Simulation summary

Formula  Symmetry  Case  Functional  Calculated smallest direct gap [eV]  experiment
copper gallium tin selenide CuGaSnSe₄  I4̄  -  r2SCAN meta-GGA  0.793  -
Pb₃Sn₂S₄Se  R3m  -  HISS  0.497  -
MgZn₃Se₃Te  P3m1  +0.5% biaxial strain in the (11-20) plane  DD-r2SCANH  1.908  -
orthorhombic lanthanum scandate  Pnma  -0.8% biaxial strain in the (001) plane  RS-DDH  6.291  unstrained LaScO3 (Pnma): band gap = 6.0 eV (onset of optical conductivity)
Ba4Au2AsP  P2/m  -  HISS  1.218  -
AlB₂N₃  Cm  -3% uniaxial strain along [100]  PBE0  5.428  -
Ge₂C₃  C2/m  -  GW (G0W0 from r2SCAN)  1.405  -
CuPt-ordered InAlP₂  -  +2% uniaxial strain along [0001], other dimensions held  optB88-vdW  1.301  Al0.5In0.5P (alloy, F-43m): smallest direct gap = 2.69 eV (film, 5 K)
CN₂OS₂  P2₁2₁2₁  at 4 GPa  DD-r2SCANH  4.281  -
Hf₂PtS₅Se  P3m1  +2% uniaxial strain along [1-100], other dimensions held  DFT-LDA  1.042  -
beryllium zinc sulfide BeZn₃S₄  P4̄m2  -  WC  2.569  -
InAl3Sb4  Pmm2  -  HSE06 hybrid DFT  1.674  -
magnesium zinc sulfide MgZn₂S₃  I4̄m2  +1.5% shear strain between [001] and [110]  GW (G0W0 from r2SCAN)  3.955  -
Cd₄SnSSe₄  R3m  on the lattice of Pb4SnSSe4  r2SCAN meta-GGA  0.814  -
gallium aluminum nitride Ga₂Al₃N₅  R3m  -  evGW0@r2SCAN  4.626  Ga2Al3N5 (alloy, P63mc): band gap = 5.0 eV (film, 10 K, band-edge photoluminescence peak)
uzonite (tetraarsenic pentasulfide)  -  at 1 GPa  mTASK  2.964  -
KPdO₆Br  P312  -  GW (G0W0 from HSE06)  4.128  -
double antiperovskite Na₆OSI₂  -  -  HSE06 hybrid DFT  3.415  -
GaAl₂BP₄  R3m  -2.4% biaxial strain in the (0001) plane  M05-2X  4.344  -
half-Heusler TaIrGe  -  -1% biaxial strain in the (110) plane  HSE06 hybrid DFT  2.423  -
yttrium molybdenum nitride YMoN₃  Ama2  -0.75% biaxial strain in the (010) plane  GLLB-SC  2.482  -
Ba₃SSe₂  P3̄m1  on the lattice of Pb3SSe2  PBE0  3.001  -
magnesium cadmium sulfide MgCd₃S₄  C2/m  -  LC-ωPBE  6.558  -
BSiPN₄  R3  +1.5% biaxial strain in the (10-10) plane  optPBE-vdW  4.491  -